calcium cyanamide (space group R-3m) | r2SCAN meta-GGA | cell volume per atom 14.5 Å^3/atom; vs experimental value: volume = 14.54 Å³/atom (diffraction)
Li$_4$(BH$_4$)(NH$_2$)$_3$ (space group I2$_1$3) | HSE06 hybrid DFT | cell volume per atom 8.2 Å^3/atom; vs experimental value: volume = 8.42 Å³/atom (293 K, diffraction)
Na$_{12}$(CN$_2$)$_5$ (space group C2/m) | r2SCAN+rVV10 | cell volume per atom 14.1 Å^3/atom
RbSn$_2$As$_2$ (space group R-3m) | r2SCAN+rVV10 | cell volume per atom 29.1 Å^3/atom
NiRhAl$_2$ (space group Fm-3m) | r2SCAN meta-GGA | cell volume per atom 12.6 Å^3/atom
LuHfTaO6 (space group P21/c) | HSE06 hybrid DFT | cell volume per atom 12.5 Å^3/atom
Na$_5$Fe$_6$O$_{12}$ (space group P-1) | r2SCAN+U+rVV10 | cell volume per atom 10.9 Å^3/atom
Ti$_2$BN (space group Cmcm) | r2SCAN meta-GGA | cell volume per atom 10.1 Å^3/atom
TiNiCu$_2$ (space group Pmmn) | r2SCAN meta-GGA | cell volume per atom 12.2 Å^3/atom
SnTaN$_2$ (space group P6$_3$/mmc) | r2SCAN meta-GGA | cell volume per atom 13.8 Å^3/atom
CdP2 (space group Pna21) | r2SCANh | cell volume per atom 23.3 Å^3/atom; vs experimental value: volume = 23.07 Å³/atom (diffraction)
LiMgAlP$_2$ (space group P2$_1$/c) | r2SCAN meta-GGA | cell volume per atom 18.8 Å^3/atom
Mg$_5$PtV$_{12}$O$_{36}$ (space group P-1) | r2SCAN meta-GGA | cell volume per atom 11.5 Å^3/atom
ScHf$_2$Nb$_2$Hg$_2$B$_8$ (space group P-3m1), spin polarization neglected | r2SCAN meta-GGA | cell volume per atom 11.9 Å^3/atom
CdBe4Te5 (space group I-4m2) | r2SCAN+rVV10 | cell volume per atom 24.6 Å^3/atom
LiFeSb$_2$O$_7$ (space group Pnna) | r2SCAN+U | cell volume per atom 10.9 Å^3/atom